DFT results

Formula	Symmetry	System	Method	Result	expt.
Zr3Au2In	#123	tungsten-on-zirconium substitution (WZr) (next to 4 Au, 4 In and 4 Zr), on 1 of 12 sublattice sites	HSE06	density of states within about 0.4 eV of the Fermi level 0.708 states/eV per atom	-
theta-MnN	I4/mmm	-	PBEsol	density of states within about 0.4 eV of the Fermi level 0.543 states/eV per atom; largest spin moment on one atom 2.760 μB	MnN (theta-MnN, tetragonally distorted NaCl type, I4/mmm): ordered moment 3.3 μB (for Mn, 300 K, neutron powder diffraction)